| Crystal | Symmetry | System | experiment | Method | Remark | Result |
|---|---|---|---|---|---|---|
| CuNbO3 | C2/m | +3% biaxial strain in the (100) plane | - | r2SCAN+D3(BJ)-ATM | - | lowest zone-center optical phonon frequency (negative if imaginary) 39.73 1/cm |
| InGaAlAs3 | No. 44 | - | - | DFT-r2SCAN | - | calculated energy gap 0.97 eV |
| Al2Ga2SnSb2Te | C2 | - | - | DFT-HSE06 | - | calculated energy gap 1.25 eV |
| PdIn | P63/mmc | - | PdIn (Pm-3m): formation enthalpy -122.8 kJ/mol (powder, 320 K, liquid-tin solution calorimetry) | DFT-HSE06 | - | E_form -0.60 eV per atom |
| TiRhAs | No. 216 | +1% uniaxial strain along [111] | - | evGW@r2SCAN | - | calculated minimum direct energy gap 1.862 eV |
| Ta3CrRu4 | No. 229 | - | - | PET-OMat-S (machine-learned potential) | - | polycrystalline shear modulus in the Voigt-Reuss-Hill approximation 51.06 GPa; VRH Young's modulus 142.4 GPa; elastic stiffness c11 251.8 GPa; elastic stiffness c12 212.5 GPa; elastic stiffness c44 94.66 GPa; isotropic Poisson ratio (VRH) 0.395 |
| Y2Pd2CdHgGe4 | C222 | - | - | DFT-r2SCAN | doubtful: the cell and its end members may not have kept one structure | YPdCdGe2–YPdHgGe2 mixing energy (I-4m2 endmembers as reference) 1.734 meV/atom |
| titanium diselenide (TiSe2) | No. 160 | - | TiSe2 (P-3m1): band gap 0.07 eV | GFN1-xTB (tight binding) | doubtful: it relaxed to a cell whose proportions differ from the given one's by over 8% | calculated energy gap 0.00 eV |
| BaPbTe2 | No. 160 | - | - | DFT-PBEsol | - | θD^el 160.1 K |
| Sr4ZnAu | No. 123 | - | - | DFT-PBEsol | - | E_form -0.22 eV per atom |
| Y3O4I | No. 123 | - | - | DFT (LDA) | - | direction-averaged hole mass mh (harmonic mean) 1.125 m₀ |
| Y3NiLi2Al3 | No. 189 | on the lattice of Y3NiZn2Al3 | - | HSEsol | doubtful: a missing or small moment may come from starting with too little spin, or none | density of states within about 0.2 eV of the Fermi energy 0.707 states/eV per atom |
| lanthanum hafnate pyrochlore | - | - | highest zone-centre phonon 755 cm⁻¹ (pyrochlore, powder, highest Raman-active mode, F2g, Raman spectroscopy) | DFT-PBEsol | without LO-TO splitting | highest Γ-point phonon frequency 747 1/cm |
| CaMg2NBi | P4/mmm | - | - | PET-OMAD-S (machine-learned potential) | - | θD^el 388.1 K |
| Cd4MgSe4Te | No. 44 | - | - | PET-OMat-S (machine-learned potential) | - | E_form -0.69 eV per atom |
| Mg2CoSn | P63/mmc | +2% uniaxial strain along [11-20] | - | PBEsol+DMFT | - | max. long-lived d moment (PM state) 0.213 μ_B; largest equal-time local magnetic moment of any d shell 1.322 μ_B; mass enhancement m*/m 1.381 |
| bismuth oxyselenide (Bi2O2Se) | No. 139 | +3% shear strain between [001] and [110] | - | AM05 | - | elastic strain energy 0.927 meV/atom; shear component of the stress tensor 0.566 GPa |
| Rb2MgI4 | No. 139 | - | - | r2SCAN+D3(BJ)-ATM | - | average ε∞ 3.168; directionally averaged long-wavelength refractive index 1.780; birefringence (ne − no) -0.025 |
| Ta5Fe | P4/mmm | +1.2% biaxial strain in the (100) plane | - | mBEEF | - | density of states within about 0.2 eV of the Fermi energy 0.908 states/eV per atom; DOS spin polarization near EF 6.75 %; largest local magnetic moment (spin contribution) 1.653 μ_B |
| CoC2N2SeS | No. 8 | - | - | rVV10 | - | total magnetic moment per atom 0.14 μB/atom |
| Sr2ScIn3O8 | Cm | - | - | r2SCAN+D3(BJ)-ATM | doubtful: it includes the strain energy of another functional's geometry | SrSc2O4–SrIn2O4 mixing energy (Cmcm endmembers as reference) 8.870 meV/atom |
| Ca2OTe | No. 129 | - | - | PET-OMAD-S (machine-learned potential) | - | lowest zone-center optical phonon frequency (negative if imaginary) 59.23 1/cm |
| CsK2TlCl4 | P2/m | +1.6% biaxial strain in the (001) plane | - | DFT-PBEsol | without LO-TO splitting | highest Γ-point phonon frequency 151 1/cm |
| Fe4Ag5 | No. 139 | - | - | v2-sregTM | - | density of states within about 0.2 eV of the Fermi energy 0.458 states/eV per atom; DOS spin polarization near EF -36.01 %; largest local magnetic moment (spin contribution) 2.726 μ_B |
| Y3ScAg6 | No. 38 | - | - | PET-MAD-S 1.6 (machine-learned potential) | - | bulk elastic modulus 70 GPa |
| NaRhS2 | No. 164 | +1% uniaxial strain along [11-20] | - | r2SCAN+D3(BJ)-ATM | without LO-TO splitting | highest Γ-point phonon frequency 329 1/cm |
| palladium monogermanide (PdGe) | No. 198 | on the lattice of NiGe | - | DFT-r2SCAN | without LO-TO splitting | highest Γ-point phonon frequency 289 1/cm |
| NbRh3Ga2 | No. 123 | on the lattice of VRh3Ga2 | - | MS2 | - | calculated energy gap 0.00 eV |
| Ti2PtCuIn2 | No. 187 | - | - | BEEF-vdW | - | E_form -0.27 eV per atom |
| BaHOAt | No. 12 | - | - | DFT-PBEsol | doubtful | direction-averaged hole mass mh (harmonic mean) 1.126 m₀ |
| Li2HgSiS2Se2 | No. 5 | - | - | DFT-r2SCAN | - | static εr 10.7 |
| Mg6LaSc | No. 123 | - | - | PET-OMat-S (machine-learned potential) | without LO-TO splitting | highest Γ-point phonon frequency 248 1/cm |